First-principles data

Within SCAN0, CdZnSSe (P3m1) (-2.4% biaxial strain in the (0001) plane, other dimensions held) is found to have a calculated smallest direct gap of 3.213 eV. In the lab, Cd0.5Zn0.5S0.5Se0.5 (wurtzite, P63mc) shows a band gap of 2.45 eV (film, 300 K, optical transmission).
Within optPBE-vdW, calcium fluoroberyllate (CaBeF4) (I4_1/a) (+5.4% shear deformation between [110] and [001]) is found to have an energy relative to the unstrained cell of 4.505 meV/atom and a shear stress of 2.358 GPa.
Within DFT-LDA, Pb4Hg2Se3Te3 (Cm) is found to have a calculated band gap of 0.00 eV.
Within HSE, Co3Rh (Pm-3m) (remark: without LO-TO splitting) is found to have a top optical phonon of 275 cm-1.